Relaxed structures from a DFT study of Mn on Li's site in LiNbO3 (R3c)

They can include metastable forms and reference structures, such as a clean host or a free molecule. Learned potentials proposed many of the starting structures, and made any amorphous part.

A periodic cell (Li37MnNb38O114, charge -1, atomic moments summing to 0.9 μB), relaxed in r2SCAN:
190
Lattice="7.7065 10.3818 4.6279 12.8441 -1.4831 -4.6279 -5.1376 11.8649 -4.6279" pbc="T T T"
Mn 7.699 10.397 -8.878
O 8.499 9.016 -7.613
O 6.11 10.366 -7.611
O 8.483 11.775 -7.617
Li 5.106 8.838 -6.921
Li 10.337 8.892 -6.926
Li 7.685 13.405 -6.904
Nb 10.262 5.951 -6.25
Nb 2.604 10.399 -6.261
Nb 10.285 14.787 -6.262
Nb 7.707 10.384 -6.17
O 12.152 3.015 -5.364
O 9.289 4.578 -5.364
O 6.826 5.753 -5.353
O 11.951 5.755 -5.371
O 4.465 7.476 -5.36
O 9.604 7.49 -5.351
O 1.585 9.029 -5.373
O 11.854 9.024 -5.362
O -0.884 10.219 -5.356
O 1.897 11.923 -5.369
O 12.164 11.927 -5.358
O 4.142 13.46 -5.361
O 6.811 14.65 -5.362
O 11.956 14.649 -5.366
O 9.604 16.362 -5.375
O 11.873 17.917 -5.364
O 6.744 8.99 -5.291
O 4.257 10.187 -5.347
O 9.399 10.244 -5.295
O 6.982 11.92 -5.297
O 9.265 13.47 -5.345
Li 10.275 2.96 -4.618
Li 2.578 7.431 -4.629
Li 7.725 7.401 -4.597
Li 12.837 7.416 -4.624
Li 0.002 11.874 -4.619
Li 5.121 11.861 -4.601
Li 10.286 11.887 -4.601
Li 7.72 16.305 -4.63
Li 12.855 16.317 -4.615
Nb 10.368 -0.05 -3.965
Nb -2.659 13.288 -3.967
Nb 15.452 17.877 -3.967
Nb 7.71 4.446 -3.921
Nb 12.839 4.459 -3.934
Nb 0.022 8.906 -3.941
Nb 5.153 8.892 -3.912
Nb 10.281 8.915 -3.915
Nb 7.698 13.343 -3.914
Nb 2.568 13.351 -3.922
Nb 12.86 13.352 -3.923
Nb 10.269 17.775 -3.943
O 8.649 -0.224 -3.055
O 10.971 1.503 -3.051
O 3.575 3.1 -3.053
O 8.707 3.072 -3.058
O 13.823 3.098 -3.051
O 11.165 4.262 -3.05
O 13.527 5.994 -3.051
O 1.007 7.539 -3.053
O -1.653 8.724 -3.052
O 16.089 10.448 -3.055
O 0.882 13.171 -3.055
O 13.546 14.895 -3.052
O 11.279 16.432 -3.054
O 3.456 17.601 -3.055
O 8.597 17.612 -3.052
O 13.759 17.635 -3.05
O 10.954 19.313 -3.053
O 5.825 1.552 -3.03
O 6.043 4.272 -3.038
O 3.269 5.998 -3.046
O 8.399 5.988 -3.044
O 6.128 7.52 -3.023
O 11.274 7.537 -3.044
O 3.465 8.719 -3.039
O 8.611 8.717 -3.029
O 13.733 8.73 -3.047
O 0.687 10.447 -3.048
O 5.819 10.437 -3.028
O 10.983 10.442 -3.026
O -1.602 11.991 -3.048
O 3.561 11.985 -3.045
O 8.703 11.992 -3.03
O 13.846 11.993 -3.042
O 6.021 13.184 -3.025
O 11.176 13.172 -3.05
O 16.315 13.177 -3.039
O -1.945 14.87 -3.041
O 3.25 14.883 -3.039
O 8.394 14.888 -3.04
O 0.985 16.436 -3.036
O 6.139 16.412 -3.049
O 16.419 16.484 -3.044
Li 7.729 1.455 -2.329
Li 0.005 5.946 -2.311
Li 5.146 5.921 -2.291
Li 10.282 5.928 -2.305
Li 15.41 5.924 -2.306
Li 2.569 10.383 -2.31
Li 7.711 10.383 -2.299
Li 12.861 10.392 -2.294
Li -0.032 14.824 -2.324
Li 5.13 14.834 -2.293
Li 10.286 14.835 -2.312
Li 15.43 14.857 -2.315
Li 7.723 19.28 -2.305
Nb 5.179 20.78 -1.66
Nb 5.134 2.941 -1.599
Nb 0.021 2.992 -1.643
Nb 10.272 2.951 -1.619
Nb 2.573 7.418 -1.611
Nb 7.709 7.413 -1.603
Nb 12.849 7.419 -1.615
Nb 17.974 7.417 -1.631
Nb -0.012 11.876 -1.622
Nb 5.139 11.872 -1.606
Nb 10.287 11.868 -1.607
Nb 15.443 11.867 -1.597
Nb 2.565 16.339 -1.602
Nb 7.707 16.314 -1.614
Nb 12.875 16.337 -1.634
O 1.699 2.775 -0.771
O 17.3 8.986 -0.78
O 1.719 -0.008 -0.666
O 4.119 1.592 -0.73
O 6.813 2.788 -0.721
O 4.463 4.505 -0.726
O 9.586 4.484 -0.739
O 1.581 6.047 -0.74
O 6.721 6.049 -0.72
O 11.854 6.058 -0.723
O 4.248 7.244 -0.72
O 9.387 7.227 -0.727
O 14.53 7.239 -0.74
O 1.881 8.956 -0.732
O 7.027 8.958 -0.736
O 12.161 8.955 -0.721
O 19.701 10.417 -0.698
O 4.14 10.508 -0.732
O 9.291 10.506 -0.736
O 14.435 10.511 -0.726
O 1.668 11.691 -0.738
O 6.816 11.692 -0.736
O 11.964 11.699 -0.728
O 17.119 11.677 -0.735
O 4.451 13.409 -0.721
O 9.605 13.413 -0.734
O 14.741 13.407 -0.73
O 1.581 14.957 -0.732
O 6.719 14.95 -0.721
O 11.867 14.969 -0.742
O 4.243 16.144 -0.722
O 9.387 16.144 -0.733
O 1.879 17.878 -0.73
O 7.023 17.857 -0.738
O 4.079 19.421 -0.745
O 1.668 20.769 -0.668
Li 2.574 4.427 0.016
Li 7.708 4.444 0.017
Li 5.142 8.911 0.005
Li 10.276 8.892 0.007
Li 15.435 8.906 0.015
Li 7.721 13.348 0
Li 2.566 13.353 0.012
Li 12.857 13.359 0.013
Li 5.123 17.832 0.002
Nb 5.139 5.932 0.707
Nb 10.286 5.91 0.694
Nb 2.558 10.391 0.691
Nb 7.712 10.383 0.707
Nb 12.853 10.382 0.695
Nb 5.144 14.838 0.705
Nb 10.306 14.849 0.683
O 3.467 5.755 1.578
O 10.945 7.436 1.618
O 5.84 7.48 1.601
O 3.556 9.029 1.583
O 8.696 9.01 1.557
O 13.841 9.025 1.581
O 6.024 10.217 1.558
O 11.161 10.225 1.592
O 8.409 11.929 1.556
O 6.131 13.459 1.596
O 8.62 14.656 1.581
O 5.825 16.374 1.581
Li 7.766 7.394 2.284
Li 5.104 11.844 2.271
Li 10.281 11.909 2.287

A periodic cell (Li15MnNb16O48, charge +6), relaxed in HSE06 with forces of up to 0.11 eV/Å left:
80
Lattice="-5.1376 -8.8986 0 -10.2753 0 0 -5.1376 -2.9662 -9.2559" pbc="T T T"
Mn -5.134 -2.966 -9.152
Nb -17.849 -10.299 -8.548
Nb -12.975 -10.311 -8.541
Nb -15.41 -6.085 -8.542
Nb -10.275 -5.933 -8.517
O -9.403 -10.718 -7.786
O -14.846 -4.295 -7.781
O -6.571 -2.791 -7.777
O -12.22 -8.881 -7.676
O -9.246 -7.237 -7.664
O -11.923 -6.181 -7.671
O -6.756 -6.139 -7.68
O -9.663 -4.393 -7.664
O -11.849 -2.775 -7.681
O -14.492 -10.579 -7.61
O -17.325 -8.856 -7.612
O -14.425 -7.264 -7.607
Li -10.309 -8.882 -7.07
Li -7.711 -4.484 -7.08
Li -12.811 -4.431 -7.078
Li -15.411 -8.9 -6.795
Nb -12.86 -7.37 -6.207
Nb -7.738 -7.449 -6.209
Nb -10.236 -2.974 -6.206
Nb -5.137 -2.968 -6.12
O -16.011 -10.357 -5.339
O -10.952 -10.338 -5.335
O -13.857 -8.689 -5.341
O -8.741 -8.725 -5.332
O -16.378 -7.657 -5.335
O -11.205 -7.609 -5.312
O -13.465 -5.865 -5.329
O -8.358 -5.894 -5.318
O -11.263 -4.299 -5.319
O -6.11 -4.32 -5.321
O -8.622 -3.208 -5.333
O -13.75 -3.138 -5.33
Li -12.917 -10.377 -4.794
Li -17.94 -10.318 -4.788
Li -15.38 -5.999 -4.787
Li -10.275 -5.935 -4.696
Nb -10.411 -8.812 -3.976
Nb -7.713 -4.608 -3.976
Nb -12.696 -4.368 -3.976
Nb -15.41 -8.897 -3.902
O -11.956 -9.088 -2.968
O -6.779 -9.126 -3.024
O -14.785 -7.363 -3.021
O -9.699 -7.383 -3.006
O -6.703 -5.807 -2.966
O -11.821 -5.703 -3.002
O -9.306 -4.712 -3.002
O -4.166 -4.585 -3.018
O -7.022 -2.989 -3.025
O -12.162 -2.897 -2.969
O -9.26 -1.313 -3.025
O -4.218 -1.317 -3.016
Li -7.766 -7.448 -2.48
Li -12.836 -7.346 -2.479
Li -10.213 -3.002 -2.472
Li -5.136 -2.964 -2.319
Nb -4.96 -5.738 -1.804
Nb -7.63 -1.732 -1.806
Nb -2.821 -1.424 -1.802
Nb -10.273 -5.929 -1.637
O -8.271 -8.825 -0.739
O -11.336 -7.246 -0.73
O -13.783 -6.219 -0.732
O -8.612 -6.195 -0.722
O -5.736 -4.459 -0.719
O -10.881 -4.358 -0.724
O -8.777 -2.745 -0.738
O -3.557 -2.74 -0.725
O -6.129 -1.716 -0.72
O -13.93 -8.938 -0.573
O -5.846 -7.601 -0.566
O -11.047 -1.266 -0.563
Li -7.609 -4.452 -0.023
Li -2.617 -4.369 -0.028
Li -5.187 -0.08 -0.032

A periodic cell (Li15MnNb16O48, charge +6), relaxed in HSE06 with forces of up to 0.12 eV/Å left:
80
Lattice="-5.1376 -8.8986 0 -10.2753 0 0 -5.1376 -2.9662 -9.2559" pbc="T T T"
Mn -5.133 -2.965 -8.903
Nb -17.834 -10.292 -8.569
Nb -12.99 -10.304 -8.564
Nb -15.411 -6.098 -8.564
Nb -10.273 -5.931 -8.522
O -9.428 -10.672 -7.77
O -14.795 -4.293 -7.768
O -6.592 -2.833 -7.767
O -12.202 -8.903 -7.684
O -9.237 -7.229 -7.668
O -11.919 -6.193 -7.675
O -6.748 -6.112 -7.689
O -9.673 -4.39 -7.668
O -11.877 -2.781 -7.686
O -14.506 -10.588 -7.621
O -17.325 -8.839 -7.621
O -14.409 -7.268 -7.617
Li -10.298 -8.876 -7.064
Li -7.72 -4.478 -7.068
Li -12.811 -4.443 -7.072
Li -15.41 -8.899 -6.801
Nb -12.86 -7.372 -6.209
Nb -7.733 -7.446 -6.211
Nb -10.238 -2.972 -6.211
Nb -5.137 -2.969 -6.068
O -16.019 -10.355 -5.352
O -13.855 -8.696 -5.355
O -10.967 -10.345 -5.309
O -8.735 -8.723 -5.334
O -16.373 -7.651 -5.346
O -11.199 -7.624 -5.32
O -13.466 -5.872 -5.332
O -8.347 -5.883 -5.325
O -11.28 -4.296 -5.326
O -6.099 -4.329 -5.302
O -8.63 -3.204 -5.333
O -13.749 -3.123 -5.304
Li -12.928 -10.378 -4.803
Li -17.935 -10.307 -4.796
Li -15.374 -6.008 -4.796
Li -10.274 -5.933 -4.704
Nb -10.401 -8.813 -3.966
Nb -7.715 -4.599 -3.969
Nb -12.704 -4.379 -3.967
Nb -15.409 -8.896 -3.911
O -11.956 -9.079 -2.972
O -6.778 -9.12 -3.04
O -14.777 -7.371 -3.033
O -9.684 -7.379 -3.01
O -6.711 -5.81 -2.969
O -11.822 -5.719 -3.005
O -9.317 -4.705 -3.006
O -4.164 -4.601 -3.021
O -7.037 -2.987 -3.025
O -12.156 -2.904 -2.972
O -9.269 -1.318 -3.041
O -4.209 -1.309 -3.02
Li -7.772 -7.445 -2.5
Li -12.829 -7.341 -2.496
Li -10.213 -3.011 -2.492
Li -5.137 -2.965 -2.325
Nb -4.979 -5.761 -1.806
Nb -7.638 -1.701 -1.808
Nb -2.796 -1.432 -1.803
Nb -10.275 -5.931 -1.649
O -8.242 -8.82 -0.744
O -11.314 -7.25 -0.726
O -13.791 -6.248 -0.736
O -8.62 -6.176 -0.719
O -5.724 -4.459 -0.722
O -10.892 -4.375 -0.721
O -8.8 -2.719 -0.744
O -3.563 -2.733 -0.728
O -6.137 -1.723 -0.722
O -13.768 -8.949 -0.582
O -5.915 -7.449 -0.579
O -11.144 -1.399 -0.577
Li -7.591 -4.461 -0.022
Li -2.616 -4.348 -0.027
Li -5.204 -0.091 -0.029

A periodic cell (Li15MnNb16O48, charge +5, net moment 1 μB), relaxed in HSE06 with forces of up to 0.15 eV/Å left:
80
Lattice="-5.1376 -8.8986 0 -10.2753 0 0 -5.1376 -2.9662 -9.2559" pbc="T T T"
Mn -5.155 -2.868 -8.949
Nb -17.813 -10.286 -8.559
Nb -12.924 -10.261 -8.6
Nb -15.401 -6.049 -8.551
Nb -10.267 -5.931 -8.521
O -9.403 -10.645 -7.769
O -14.794 -4.269 -7.787
O -6.589 -2.813 -7.774
O -12.226 -8.855 -7.656
O -9.236 -7.235 -7.663
O -11.914 -6.177 -7.669
O -6.748 -6.097 -7.691
O -9.666 -4.404 -7.654
O -11.857 -2.78 -7.685
O -14.433 -10.621 -7.635
O -17.302 -8.83 -7.616
O -14.413 -7.234 -7.614
Li -10.293 -8.875 -7.043
Li -7.726 -4.453 -7.042
Li -12.803 -4.44 -7.022
Li -15.374 -8.915 -6.814
Nb -12.855 -7.375 -6.204
Nb -7.719 -7.443 -6.207
Nb -10.241 -2.978 -6.205
Nb -5.131 -2.972 -6.085
O -16.014 -10.341 -5.369
O -10.956 -10.34 -5.332
O -13.854 -8.691 -5.35
O -8.727 -8.723 -5.339
O -16.369 -7.635 -5.326
O -11.196 -7.616 -5.309
O -13.47 -5.868 -5.336
O -8.35 -5.884 -5.326
O -11.293 -4.268 -5.315
O -6.102 -4.323 -5.31
O -8.622 -3.21 -5.332
O -13.758 -3.131 -5.292
Li -12.922 -10.382 -4.796
Li -17.93 -10.322 -4.743
Li -15.359 -5.992 -4.68
Li -10.293 -5.909 -4.697
Nb -10.385 -8.811 -3.956
Nb -7.711 -4.6 -3.967
Nb -15.415 -8.911 -3.905
Nb -12.779 -4.397 -3.912
O -9.266 -1.338 -3.051
O -6.796 -9.156 -3.048
O -11.955 -9.074 -2.976
O -14.773 -7.412 -3.012
O -9.663 -7.392 -2.999
O -6.712 -5.807 -2.983
O -11.798 -5.731 -3.005
O -9.315 -4.701 -3.009
O -4.165 -4.718 -2.99
O -7.028 -2.983 -3.025
O -12.184 -2.929 -2.954
O -4.225 -1.336 -3.04
Li -12.832 -7.325 -2.496
Li -10.233 -3.016 -2.495
Li -7.705 -7.457 -2.41
Li -5.116 -3.058 -2.329
Nb -7.628 -1.698 -1.806
Nb -2.83 -1.414 -1.78
Nb -5.055 -5.893 -1.653
Nb -10.275 -5.911 -1.646
O -8.355 -8.843 -0.748
O -11.293 -7.246 -0.715
O -13.745 -6.229 -0.725
O -8.608 -6.143 -0.726
O -5.735 -4.46 -0.715
O -10.879 -4.361 -0.721
O -3.579 -2.754 -0.728
O -8.786 -2.717 -0.745
O -6.137 -1.712 -0.713
O -13.77 -8.92 -0.605
O -5.988 -7.406 -0.613
O -11.182 -1.368 -0.59
Li -7.624 -4.408 -0.011
Li -2.615 -4.366 -0.045
Li -5.159 -0.069 -0.003

A periodic cell (Li15MnNb16O48, charge +4, net moment 2 μB), relaxed in HSE06 with forces of up to 0.16 eV/Å left:
80
Lattice="-5.1376 -8.8986 0 -10.2753 0 0 -5.1376 -2.9662 -9.2559" pbc="T T T"
Li -12.791 -7.36 -9.248
Mn -5.214 -2.939 -8.985
Nb -17.859 -10.301 -8.55
Nb -12.938 -10.252 -8.604
Nb -15.464 -6.018 -8.596
Nb -10.266 -5.923 -8.525
O -9.419 -10.663 -7.79
O -14.814 -4.272 -7.801
O -6.615 -2.799 -7.777
O -12.232 -8.842 -7.666
O -9.246 -7.238 -7.668
O -11.904 -6.165 -7.667
O -6.772 -6.14 -7.667
O -9.656 -4.4 -7.653
O -11.865 -2.788 -7.695
O -14.45 -10.605 -7.641
O -17.324 -8.852 -7.613
O -14.425 -7.167 -7.641
Li -10.301 -8.871 -7.008
Li -12.817 -4.452 -7.016
Li -7.718 -4.451 -7.041
Li -15.378 -8.879 -6.829
Nb -12.836 -7.371 -6.203
Nb -7.723 -7.434 -6.205
Nb -10.25 -2.975 -6.203
Nb -5.133 -2.96 -6.111
O -16.028 -10.343 -5.362
O -13.869 -8.69 -5.376
O -10.946 -10.339 -5.325
O -8.729 -8.724 -5.344
O -16.374 -7.632 -5.331
O -11.216 -7.633 -5.305
O -13.468 -5.855 -5.344
O -8.361 -5.881 -5.322
O -11.286 -4.269 -5.324
O -6.111 -4.313 -5.338
O -8.623 -3.198 -5.338
O -13.766 -3.134 -5.304
Li -12.91 -10.359 -4.77
Li -17.946 -10.32 -4.654
Li -15.357 -5.984 -4.687
Li -10.307 -5.936 -4.692
Nb -7.725 -4.588 -3.964
Nb -15.401 -8.912 -3.911
Nb -10.316 -8.876 -3.896
Nb -12.793 -4.4 -3.915
O -9.229 -1.338 -3.072
O -11.925 -9.087 -2.967
O -6.768 -9.135 -3.049
O -14.76 -7.405 -3.026
O -9.66 -7.364 -3.001
O -6.716 -5.808 -2.995
O -11.801 -5.733 -3.016
O -9.314 -4.672 -3.005
O -4.172 -4.714 -2.995
O -6.994 -2.987 -3.042
O -12.193 -2.929 -2.98
O -4.133 -1.282 -3.009
Li -12.816 -7.342 -2.51
Li -7.715 -7.468 -2.412
Li -10.258 -2.949 -2.421
Li -5.038 -3.002 -2.329
Nb -7.62 -1.724 -1.796
Nb -10.292 -5.924 -1.656
Nb -5.076 -5.91 -1.649
Nb -2.634 -1.415 -1.623
O -8.723 -2.778 -0.755
O -8.376 -8.819 -0.745
O -11.315 -7.239 -0.721
O -13.763 -6.23 -0.723
O -8.625 -6.127 -0.723
O -5.738 -4.471 -0.71
O -10.91 -4.365 -0.737
O -3.565 -2.754 -0.725
O -6.112 -1.716 -0.713
O -13.784 -8.962 -0.619
O -6.013 -7.419 -0.644
O -11.169 -1.444 -0.629
Li -2.633 -4.398 -0.04
Li -5.159 -0.061 -0.024

A periodic cell (Li15MnNb16O48, charge +3, net moment 3 μB), relaxed in HSE06 with forces of up to 0.15 eV/Å left:
80
Lattice="-5.1376 -8.8986 0 -10.2753 0 0 -5.1376 -2.9662 -9.2559" pbc="T T T"
Mn -5.134 -2.963 -9.025
Nb -17.86 -10.366 -8.597
Nb -12.905 -10.283 -8.594
Nb -15.461 -6.034 -8.591
Nb -10.273 -5.929 -8.53
O -9.412 -10.684 -7.8
O -14.813 -4.302 -7.798
O -6.591 -2.813 -7.796
O -12.212 -8.85 -7.669
O -9.263 -7.236 -7.665
O -11.914 -6.162 -7.67
O -6.782 -6.152 -7.676
O -9.65 -4.403 -7.663
O -11.829 -2.792 -7.674
O -14.428 -10.607 -7.646
O -17.376 -8.894 -7.642
O -14.43 -7.197 -7.642
Li -10.277 -8.887 -7.011
Li -7.716 -4.459 -7.016
Li -12.826 -4.45 -7.019
Li -15.409 -8.899 -6.858
Nb -12.832 -7.383 -6.2
Nb -7.737 -7.416 -6.201
Nb -10.258 -2.988 -6.201
Nb -5.136 -2.964 -6.128
O -16.023 -10.347 -5.368
O -13.855 -8.702 -5.369
O -8.743 -8.734 -5.352
O -16.366 -7.644 -5.361
O -10.943 -10.346 -5.334
O -11.214 -7.623 -5.31
O -13.471 -5.86 -5.348
O -8.339 -5.893 -5.318
O -11.276 -4.278 -5.32
O -6.111 -4.304 -5.325
O -8.619 -3.201 -5.343
O -13.765 -3.14 -5.325
Li -12.901 -10.373 -4.678
Li -17.946 -10.327 -4.676
Li -15.383 -5.984 -4.675
Li -10.274 -5.931 -4.687
Nb -15.409 -8.895 -3.923
Nb -10.308 -8.883 -3.9
Nb -7.696 -4.483 -3.902
Nb -12.81 -4.419 -3.902
O -6.783 -9.125 -3.07
O -14.779 -7.362 -3.065
O -9.261 -1.315 -3.066
O -11.918 -9.096 -2.992
O -9.655 -7.368 -3.01
O -6.719 -5.773 -2.984
O -11.828 -5.747 -3.009
O -9.338 -4.683 -3.01
O -4.184 -4.676 -3.007
O -12.187 -2.929 -2.988
O -7.087 -2.936 -3.007
O -4.136 -1.288 -3.005
Li -7.71 -7.451 -2.429
Li -12.865 -7.391 -2.431
Li -10.239 -2.953 -2.423
Li -5.132 -2.963 -2.318
Nb -10.274 -5.926 -1.661
Nb -5.073 -5.909 -1.634
Nb -7.724 -1.545 -1.633
Nb -2.615 -1.433 -1.631
O -8.345 -8.823 -0.75
O -13.71 -8.917 -0.66
O -5.972 -7.414 -0.658
O -11.292 -7.262 -0.735
O -13.749 -6.156 -0.74
O -8.618 -6.144 -0.726
O -10.919 -4.385 -0.732
O -5.744 -4.447 -0.713
O -8.737 -2.813 -0.749
O -3.557 -2.748 -0.716
O -6.122 -1.701 -0.706
O -11.146 -1.465 -0.655
Li -7.658 -4.401 -0.025
Li -2.629 -4.426 -0.024
Li -5.122 -0.058 -0.024

A periodic cell (Li15MnNb16O48, charge +2, net moment 4 μB), relaxed in HSE06 with forces of up to 0.20 eV/Å left:
80
Lattice="-5.1376 -8.8986 0 -10.2753 0 0 -5.1376 -2.9662 -9.2559" pbc="T T T"
Mn -5.119 -2.953 -9.109
Nb -17.868 -10.364 -8.603
Nb -12.902 -10.293 -8.588
Nb -15.408 -6.011 -8.523
Nb -10.276 -5.934 -8.532
O -9.394 -10.701 -7.809
O -6.598 -2.808 -7.817
O -14.454 -10.599 -7.659
O -12.2 -8.864 -7.658
O -9.271 -7.243 -7.666
O -11.914 -6.165 -7.666
O -6.779 -6.172 -7.676
O -9.648 -4.403 -7.669
O -11.839 -2.796 -7.674
O -17.367 -8.893 -7.647
O -14.418 -7.279 -7.646
O -14.774 -4.46 -7.631
Li -10.267 -8.907 -6.993
Li -12.827 -4.466 -6.972
Li -7.703 -4.446 -7.025
Li -15.411 -8.913 -6.873
Nb -12.832 -7.4 -6.2
Nb -7.727 -7.409 -6.209
Nb -10.272 -2.981 -6.214
Nb -5.126 -2.975 -6.157
O -16.033 -10.345 -5.366
O -10.919 -10.347 -5.357
O -13.846 -8.718 -5.351
O -8.729 -8.733 -5.359
O -16.363 -7.636 -5.356
O -8.629 -3.184 -5.355
O -11.209 -7.626 -5.314
O -13.467 -5.882 -5.342
O -8.353 -5.891 -5.332
O -11.278 -4.279 -5.334
O -6.143 -4.283 -5.345
O -13.762 -3.143 -5.328
Li -12.873 -10.372 -4.663
Li -17.953 -10.337 -4.656
Li -15.396 -5.955 -4.66
Li -10.283 -5.933 -4.671
Nb -15.406 -8.892 -3.917
Nb -10.283 -8.883 -3.901
Nb -7.714 -4.463 -3.925
Nb -12.824 -4.424 -3.904
O -6.772 -9.116 -3.054
O -14.784 -7.363 -3.052
O -9.272 -1.314 -3.051
O -11.909 -9.112 -3.01
O -9.643 -7.376 -3.015
O -11.842 -5.756 -3.016
O -6.712 -5.742 -3.036
O -9.352 -4.674 -3.019
O -4.197 -4.648 -3.041
O -12.187 -2.929 -2.997
O -7.09 -2.927 -3.021
O -4.125 -1.298 -3.013
Li -12.867 -7.405 -2.405
Li -7.68 -7.421 -2.372
Li -10.254 -2.946 -2.363
Li -5.131 -2.959 -2.325
Nb -10.287 -5.902 -1.645
Nb -5.108 -5.891 -1.633
Nb -7.708 -1.546 -1.637
Nb -2.595 -1.446 -1.622
O -6.13 -7.232 -0.753
O -13.654 -8.91 -0.701
O -8.344 -8.84 -0.741
O -11.301 -7.262 -0.739
O -13.779 -6.151 -0.727
O -8.653 -6.134 -0.707
O -10.919 -4.399 -0.73
O -5.749 -4.386 -0.737
O -8.722 -2.811 -0.728
O -3.548 -2.756 -0.713
O -6.106 -1.688 -0.713
O -11.142 -1.524 -0.676
Li -7.663 -4.417 -0.019
Li -2.605 -4.424 -0.018
Li -5.116 -0.043 -0.029

A periodic cell (Li15MnNb16O48, charge +1, net moment 5 μB), relaxed in HSE06 with forces of up to 0.19 eV/Å left:
80
Lattice="-5.1376 -8.8986 0 -10.2753 0 0 -5.1376 -2.9662 -9.2559" pbc="T T T"
Nb -17.914 -10.354 -8.546
Nb -12.894 -10.335 -8.543
Nb -15.42 -5.996 -8.543
Nb -10.272 -5.929 -8.53
O -14.491 -10.581 -7.653
O -9.32 -10.619 -7.701
O -12.208 -8.854 -7.658
O -14.421 -7.263 -7.651
O -9.269 -7.243 -7.661
O -11.914 -6.153 -7.665
O -6.78 -6.154 -7.666
O -14.802 -4.419 -7.699
O -9.64 -4.407 -7.659
O -11.834 -2.794 -7.66
O -6.697 -2.767 -7.699
O -17.323 -8.857 -7.646
Li -10.259 -8.905 -6.983
Li -12.85 -4.455 -6.984
Li -7.7 -4.439 -6.986
Li -15.408 -8.898 -6.89
Nb -12.834 -7.409 -6.215
Nb -7.711 -7.403 -6.214
Nb -10.277 -2.97 -6.214
Nb -5.138 -2.962 -6.215
O -10.909 -10.341 -5.361
O -8.713 -8.727 -5.357
O -13.481 -5.891 -5.356
O -6.143 -4.275 -5.36
O -16.046 -10.346 -5.349
O -13.845 -8.72 -5.349
O -16.355 -7.623 -5.339
O -11.205 -7.618 -5.329
O -8.349 -5.887 -5.34
O -11.279 -4.285 -5.341
O -13.782 -3.177 -5.349
O -8.642 -3.174 -5.345
Li -17.973 -10.366 -4.661
Li -12.851 -10.373 -4.658
Li -15.407 -5.936 -4.658
Li -10.273 -5.925 -4.653
Nb -15.409 -8.895 -3.914
Nb -10.274 -8.886 -3.92
Nb -7.71 -4.452 -3.921
Nb -12.831 -4.448 -3.92
O -11.898 -9.119 -3.044
O -6.768 -9.117 -3.034
O -14.78 -7.381 -3.026
O -9.633 -7.378 -3.024
O -11.843 -5.765 -3.027
O -6.709 -5.746 -3.038
O -9.345 -4.664 -3.03
O -4.206 -4.666 -3.043
O -12.216 -2.938 -3.036
O -7.066 -2.926 -3.038
O -9.275 -1.305 -3.029
O -4.135 -1.315 -3.04
Li -12.843 -7.429 -2.35
Li -7.685 -7.416 -2.344
Li -10.276 -2.952 -2.344
Li -5.132 -2.967 -2.336
Nb -10.274 -5.926 -1.618
Nb -5.114 -5.882 -1.623
Nb -7.678 -1.521 -1.625
Nb -2.618 -1.481 -1.625
O -13.445 -8.865 -0.752
O -6.151 -7.211 -0.751
O -8.337 -8.86 -0.723
O -11.272 -7.242 -0.719
O -13.786 -6.143 -0.709
O -8.646 -6.134 -0.709
O -10.914 -4.414 -0.718
O -5.771 -4.396 -0.727
O -8.71 -2.788 -0.723
O -3.585 -2.794 -0.727
O -11.234 -1.718 -0.743
O -6.066 -1.699 -0.716
Mn -15.411 -8.896 -0.053
Li -7.681 -4.426 -0.019
Li -2.59 -4.427 -0.016
Li -5.133 -0.022 -0.02

A periodic cell (Li15MnNb16O48, net moment 4 μB), relaxed in HSE06:
80
Lattice="-5.1376 -8.8986 0 -10.2753 0 0 -5.1376 -2.9662 -9.2559" pbc="T T T"
Nb -17.896 -10.385 -8.582
Nb -15.407 -6.035 -8.6
Nb -12.892 -10.327 -8.545
Nb -10.272 -5.923 -8.532
O -14.493 -10.579 -7.655
O -9.334 -10.603 -7.683
O -12.201 -8.853 -7.655
O -14.403 -7.273 -7.651
O -9.281 -7.241 -7.666
O -11.915 -6.148 -7.666
O -14.842 -4.412 -7.654
O -9.631 -4.407 -7.656
O -11.828 -2.813 -7.654
O -6.711 -2.769 -7.702
O -17.362 -8.872 -7.611
O -6.783 -6.153 -7.645
Li -10.246 -8.909 -6.977
Li -12.871 -4.46 -6.982
Li -7.686 -4.447 -6.979
Li -15.424 -8.904 -6.912
Nb -7.673 -7.394 -6.266
Nb -5.103 -2.967 -6.251
Nb -12.845 -7.412 -6.219
Nb -10.285 -2.973 -6.217
O -10.911 -10.34 -5.352
O -13.488 -5.891 -5.357
O -16.052 -10.347 -5.349
O -13.843 -8.73 -5.346
O -8.721 -8.676 -5.316
O -16.338 -7.625 -5.339
O -11.216 -7.615 -5.336
O -8.351 -5.883 -5.332
O -11.275 -4.294 -5.338
O -6.146 -4.232 -5.324
O -13.765 -3.175 -5.347
O -8.648 -3.165 -5.349
Li -12.836 -10.386 -4.66
Li -17.976 -10.347 -4.669
Li -15.409 -5.919 -4.66
Li -10.264 -5.942 -4.656
Nb -10.259 -8.916 -3.972
Nb -7.701 -4.489 -3.969
Nb -15.409 -8.889 -3.912
Nb -12.829 -4.445 -3.921
O -11.904 -9.121 -3.034
O -6.771 -9.113 -3.034
O -14.77 -7.382 -3.021
O -9.675 -7.402 -2.987
O -11.856 -5.765 -3.031
O -6.7 -5.763 -3.043
O -9.35 -4.659 -3.016
O -4.21 -4.663 -3.046
O -12.207 -2.939 -3.036
O -7.109 -2.944 -2.991
O -9.286 -1.301 -3.027
O -4.13 -1.332 -3.046
Li -7.696 -7.422 -2.351
Li -12.828 -7.435 -2.327
Li -10.261 -2.957 -2.333
Li -5.15 -2.977 -2.348
Nb -10.231 -5.922 -1.677
Nb -7.636 -1.515 -1.675
Nb -5.121 -5.883 -1.626
Nb -2.631 -1.484 -1.631
O -8.348 -8.863 -0.726
O -13.442 -8.84 -0.735
O -11.288 -7.187 -0.668
O -6.151 -7.224 -0.749
O -13.799 -6.129 -0.712
O -8.627 -6.138 -0.712
O -10.913 -4.408 -0.697
O -5.781 -4.395 -0.729
O -3.583 -2.806 -0.728
O -8.725 -2.727 -0.682
O -11.244 -1.713 -0.746
O -6.048 -1.696 -0.716
Mn -10.254 -0.018 -0.055
Li -10.276 -8.895 -0.022
Li -7.688 -4.407 -0.027
Li -2.57 -4.444 -0.011
